According to HSE06+BSE, MoS2 (space group P-6m2) has a median of the optical transition energies of 3.934 eV.
At the PBEsol level, Ga2Pd4CdMg (space group P4/mmm) shows a lowest optical phonon frequency at Γ (imaginary shown as negative) of 76.04 cm-1.
At the evGW@r²SCAN level, Cs2TeO3 (space group P321) shows a calculated electronic band gap of 6.32 eV.
At the WC level, AlAuS2 (space group P42/m) (remark: doubtful: it relaxed to a cell whose proportions differ from the given one's by over 8%) shows a Debye temperature from elastic constants of 165.5 K.
At the BLYP level, RhFeBaO6 (space group P312) (at 1.5 GPa) (remark: doubtful) shows a DOS within ~0.2 eV of E_F of 0.263 states/eV per atom, a spin polarisation of the electronic states near the Fermi level of 50.81 % and a maximum local spin moment of 1.938 μ_B.
According to LDA (VWN), CuFe4Hf5 (space group P4/mmm) has a DOS within ~0.2 eV of E_F of 0.512 states/eV per atom.
According to MGGAC, Sn3GaMg4Ba2 (space group P-4m2) has a DOS within ~0.2 eV of E_F of 0.355 states/eV per atom.
According to LDA+U, HgZn2Se2Te (space group Cm) has an effective mass of electrons of 0.05 m0.
At the PET-OMAD-S+D3(BJ) (machine-learned potential) level, Al4SiC4 (space group P63mc) (-3% biaxial strain in the (0001) plane) shows a cell volume per atom of 10.4 Å³ per atom. In the lab, unstrained Al4SiC4 (P63mc) shows a volume of 11.20 Å³/atom (298 K, diffraction).
At the PBEsol level, In4RuIrBa2 (space group Amm2) shows a cell volume per atom of 25.2 Å³ per atom.
According to PBEsol, MnK2CsS4 (space group I-42m) (remark: doubtful) has a harmonic average of the effective mass of holes over crystal directions of 2.233 m0.
At the HSE06 level, NbTlBa2O6 (space group Fm-3m) shows a ρ of 7.488 g cm⁻³, an avg. NN distance r_NN of 2.199 Å, a lattice constant a of 8.399 Å and a minimum distance from Tl to any other atom of 2.226 Å.
At the SevenNet-l3i5 (machine-learned potential) level, GaInNSb (space group P3m1) shows a bulk modulus of 55 GPa.
According to r²SCAN+rVV10, GeAs4STe6 (space group P-3m1) has an effective mass of electrons of 0.19 m0.
According to rMS-RPBEl, Y4Sb3Bi (space group P2/c) (remark: doubtful: it includes the strain energy of another functional's geometry) has an E − E(I4/mmm ordering) of -1.080 meV atom⁻¹.
At the r²SCAN-L level, C4H2N2S4 (space group P21/c) (at 4.5 GPa) shows a DOS within ~0.4 eV of E_F of 0.203 states/eV per atom.